compound & symmetry & system & observed & theory & remark & result \\
\hline
Sr$_2$Ca$_2$Bi$_2$Se & I4/mmm, #139 & - & - & r2SCAN & - & lattice parameter a 5.364 Å; lattice parameter c 17.51 Å; ρ$_{calc}$ 4.959 g/cm^3; ⟨d$_{NN}$⟩ 2.998 Å; shortest bond length from Sr to its first coordination sphere 3.103 Å; maximum distance from Sr to its first-shell neighbors 3.367 Å \\
PdCo$_3$SiGe$_3$ & Cm, #8 & - & - & r2SCAN & - & lattice parameter a 11.65 Å; unit-cell parameter b 3.589 Å; lattice parameter c 5.432 Å; ρ$_{calc}$ 8.161 g/cm^3; ⟨d$_{NN}$⟩ 2.318 Å; cell angle beta (conventional cell) 108.6 degrees \\
PtSeTe & P3m1, #156 & - & - & rev-vdW-DF2 & - & lattice parameter a 3.941 Å; lattice parameter c 15.12 Å; ρ$_{calc}$ 9.838 g/cm^3; ⟨d$_{NN}$⟩ 2.631 Å \\
Pt$_6$Cu$_8$SnPb & P-1, #2 & biaxial ε$_∥$ = -0.5%, (001) plane & - & r2SCAN & - & lattice parameter a 4.656 Å; unit-cell parameter b 7.154 Å; lattice parameter c 7.310 Å; ρ$_{calc}$ 14.57 g/cm^3; ⟨d$_{NN}$⟩ 2.622 Å; shortest bond length from Pt to its first coordination sphere 2.566 Å \\
Mo$_2$Ru$_7$Co$_3$ & Pm, #6 & - & - & PBEsol & - & lattice parameter a 4.601 Å; unit-cell parameter b 2.665 Å; lattice parameter c 12.58 Å; ρ$_{calc}$ 11.59 g/cm^3; ⟨d$_{NN}$⟩ 2.572 Å; cell angle beta (conventional cell) 90.14 degrees \\
Sc$_4$SbTe$_4$ & C2/m, #12 & under uniaxial strain of +2% in the [001] direction & - & r2SCAN & - & lattice parameter a 13.84 Å; unit-cell parameter b 4.123 Å; lattice parameter c 10.39 Å; ρ$_{calc}$ 5.293 g/cm^3; ⟨d$_{NN}$⟩ 2.921 Å; shortest bond length from Te to its first coordination sphere 2.911 Å \\
ZrAl3-type Pd$_3$In & - & biaxial ε$_∥$ = +0.5%, (001) plane & - & r2SCAN & - & lattice parameter a 4.109 Å; lattice parameter c 15.25 Å; ρ$_{calc}$ 11.20 g/cm^3; ⟨d$_{NN}$⟩ 2.798 Å; shortest bond length from Pd to its first coordination sphere 2.793 Å; maximum distance from Pd to its first-shell neighbors 2.906 Å \\
As$_2$SO$_5$ & Cm, #8 & external pressure of 5 GPa & - & HSE06 & - & lattice parameter a 6.659 Å; unit-cell parameter b 5.379 Å; lattice parameter c 6.152 Å; ρ$_{calc}$ 4.218 g/cm^3; ⟨d$_{NN}$⟩ 1.638 Å; average distance from the As site to its first coordination shell 2.240 Å \\
TaGeW$_2$Si$_2$ & Amm2, #38 & external pressure of 20 GPa & - & r2SCAN & - & lattice parameter a 3.277 Å; unit-cell parameter b 4.173 Å; lattice parameter c 12.14 Å; ρ$_{calc}$ 13.54 g/cm^3; ⟨d$_{NN}$⟩ 2.519 Å; shortest bond length from Ge to its first coordination sphere 2.588 Å \\
CCl$_4$ & Cmc2$_1$, #36 & - & - & HSE06+D3 & - & lattice parameter a 9.760 Å; unit-cell parameter b 9.856 Å; lattice parameter c 5.980 Å; ρ$_{calc}$ 1.776 g/cm^3; ⟨d$_{NN}$⟩ 1.757 Å \\
CsGeBiI6 & P312 & - & - & HSE06 & - & lattice parameter a 7.842 Å; lattice parameter c 8.776 Å; ρ$_{calc}$ 4.178 g/cm^3; ⟨d$_{NN}$⟩ 3.124 Å \\
monoclinic benzene (C$_6$H$_6$) & - & - & - & HSE06+D3 & - & lattice parameter a 5.623 Å; unit-cell parameter b 5.560 Å; lattice parameter c 7.860 Å; ρ$_{calc}$ 1.133 g/cm^3; ⟨d$_{NN}$⟩ 1.083 Å; cell angle beta (conventional cell) 111.3 degrees \\
KNdO$_2$ & R-3m, #166 & - & a = 3.59, c = 18.65 Å (α-NaFeO2 type, X-ray powder diffraction), density 5.16 g/cm³ (α-NaFeO2 type, X-ray density) & PBEsol & - & lattice parameter a 3.557 Å; lattice parameter c 18.50 Å; ρ$_{calc}$ 5.292 g/cm^3; ⟨d$_{NN}$⟩ 2.475 Å; shortest bond length from Nd to its first coordination sphere 2.364 Å; maximum distance from Nd to its first-shell neighbors 2.364 Å \\
Cu$_3$AgPb$_2$Te$_6$ & P1, #1 & under uniaxial strain of +1.5% in the [001] direction & - & r2SCAN & - & lattice parameter a 7.601 Å; unit-cell parameter b 7.642 Å; lattice parameter c 7.838 Å; ρ$_{calc}$ 6.585 g/cm^3; ⟨d$_{NN}$⟩ 2.645 Å; shortest bond length from Te to its first coordination sphere 2.548 Å \\
In$_5$GaNAs$_5$ & Cm, #8 & - & - & r2SCAN & - & lattice parameter a 21.38 Å; unit-cell parameter b 4.139 Å; lattice parameter c 7.208 Å; ρ$_{calc}$ 5.708 g/cm^3; ⟨d$_{NN}$⟩ 2.423 Å; cell angle beta (conventional cell) 109.6 degrees \\
A15 V$_3$Pt & - & under uniaxial strain of -1% in the [111] direction & unstrained V3Pt (Pm-3n): a = 4.817 Å (X-ray powder diffraction) & r2SCAN & - & lattice parameter a 4.783 Å; ρ$_{calc}$ 10.56 g/cm^3; ⟨d$_{NN}$⟩ 2.460 Å; shortest bond length from Pt to its first coordination sphere 2.666 Å; maximum distance from Pt to its first-shell neighbors 2.681 Å; strain averaged over the two transverse directions 0.334 % \\
C$_3$S$_8$ & P-1, #2 & external pressure of 4.5 GPa & C3S8 (P-1): a = 4.42, b = 9.136, c = 11.762 Å (X-ray diffraction, on the paper's own axes) & r2SCAN+D3(BJ) & - & lattice parameter a 3.946 Å; unit-cell parameter b 8.835 Å; lattice parameter c 11.15 Å; ρ$_{calc}$ 2.590 g/cm^3; ⟨d$_{NN}$⟩ 1.737 Å; shortest bond length from C to its first coordination sphere 1.362 Å \\
SnPbS$_2$ & Pmmm, #47 & - & SnPbS2 (teallite, Pnma): density 6.501 g/cm³ & r2SCAN & - & lattice parameter a 4.166 Å; unit-cell parameter b 5.900 Å; lattice parameter c 12.51 Å; ρ$_{calc}$ 6.318 g/cm^3; ⟨d$_{NN}$⟩ 2.924 Å \\
UNa$_{2}$F$_{8}$ & I4/mmm & (001) plane strained biaxially by +1.2% & unstrained UNa2F8 (I4/mmm): a = 5.27, c = 11.2 Å (single crystal, X-ray diffraction) & HSE06 & - & lattice parameter a 5.676 Å; lattice parameter c 10.44 Å; ρ$_{calc}$ 4.304 g/cm^3; ⟨d$_{NN}$⟩ 2.168 Å; shortest bond length from F to its first coordination sphere 2.104 Å; maximum distance from F to its first-shell neighbors 2.104 Å \\
Ti2TaV3C4 & P-3m1 & at 12 GPa & - & r2SCAN & - & lattice parameter a 2.989 Å; lattice parameter c 14.22 Å; ρ$_{calc}$ 7.207 g/cm^3; ⟨d$_{NN}$⟩ 2.037 Å; shortest bond length from Ta to its first coordination sphere 2.200 Å; maximum distance from Ta to its first-shell neighbors 2.200 Å \\
Y$_3$InS$_6$ & Cmc2$_1$, #36 & under uniaxial strain of -0.75% in the [100] direction & - & HSE06 & - & lattice parameter a 10.60 Å; unit-cell parameter b 13.39 Å; lattice parameter c 6.584 Å; ρ$_{calc}$ 4.077 g/cm^3; ⟨d$_{NN}$⟩ 2.571 Å; shortest bond length from S to its first coordination sphere 2.422 Å \\
MgCo$_6$GaC$_2$ & Fm-3m, #225 & - & - & PBEsol & - & lattice parameter a 7.410 Å; ρ$_{calc}$ 7.699 g/cm^3; ⟨d$_{NN}$⟩ 2.006 Å; shortest bond length from Co to its first coordination sphere 1.853 Å; maximum distance from Co to its first-shell neighbors 1.853 Å \\
HfNb$_2$MoC$_4$ & C2/m, #12 & - & - & r2SCAN & - & lattice parameter a 10.50 Å; unit-cell parameter b 3.166 Å; lattice parameter c 5.513 Å; ρ$_{calc}$ 9.354 g/cm^3; ⟨d$_{NN}$⟩ 2.214 Å; cell angle beta (conventional cell) 100.0 degrees \\
LaLuCu$_2$O$_5$ & Cm, #8 & under uniaxial strain of +2.4% in the [010] direction & - & r2SCAN & - & lattice parameter a 12.63 Å; unit-cell parameter b 4.044 Å; lattice parameter c 4.922 Å; ρ$_{calc}$ 7.385 g/cm^3; ⟨d$_{NN}$⟩ 1.998 Å; shortest bond length from Lu to its first coordination sphere 2.207 Å \\
MgBi$_2$O$_4$ & C2/m, #12 & external pressure of 3 GPa & - & HSE06 & - & lattice parameter a 11.08 Å; unit-cell parameter b 3.246 Å; lattice parameter c 6.411 Å; ρ$_{calc}$ 8.683 g/cm^3; ⟨d$_{NN}$⟩ 2.131 Å; shortest bond length from O to its first coordination sphere 2.026 Å \\
CH4N2O & P21212 & at 0.5 GPa & - & r2SCAN+D3(BJ) & doubtful & lattice parameter a 3.663 Å \\
Tb2Gd2Fe3C6 & R-3m & - & - & PBE+U & - & lattice parameter a 5.532 Å; lattice parameter c 21.69 Å \\
LuAlH$_4$F$_2$ & I4/mmm, #139 & - & - & HSE06 & - & lattice parameter a 5.304 Å; lattice parameter c 7.938 Å; ρ$_{calc}$ 3.629 g/cm^3; ⟨d$_{NN}$⟩ 1.779 Å \\
WAg & Pm-3m & at 9 GPa & - & r2SCAN & - & lattice parameter a 3.158 Å; ρ$_{calc}$ 15.38 g/cm^3; ⟨d$_{NN}$⟩ 2.735 Å; shortest bond length from W to its first coordination sphere 2.735 Å; maximum distance from W to its first-shell neighbors 2.735 Å; volume strain ε$_V$ -3.699 % \\
CoPd & Pmma & +1.5% biaxial strain in the (001) plane & - & PBEsol & - & lattice parameter a 4.286 Å; unit-cell parameter b 2.676 Å; lattice parameter c 4.493 Å; ρ$_{calc}$ 10.66 g/cm^3; ⟨d$_{NN}$⟩ 2.559 Å; shortest bond length from Co to its first coordination sphere 2.559 Å \\
Pd8Sn3 & C2/m & +3% uniaxial strain along [100] & - & r2SCAN & - & lattice parameter a 8.872 Å; unit-cell parameter b 3.963 Å; lattice parameter c 10.67 Å; ρ$_{calc}$ 11.18 g/cm^3; ⟨d$_{NN}$⟩ 2.748 Å; shortest bond length from Pd to its first coordination sphere 2.720 Å \\
ZnSb2Te & R3m & - & - & rev-vdW-DF2 & - & lattice parameter a 4.280 Å; lattice parameter c 23.79 Å; ρ$_{calc}$ 5.760 g/cm^3; ⟨d$_{NN}$⟩ 2.728 Å \\